How well do first-principles methods describe L21 NdAu2In?

Volume: calculated: r2SCAN+rVV10 21.92 Å³/atom; r²SCAN 22.27 Å³/atom | measured: 21.71 Å³/atom (diffraction)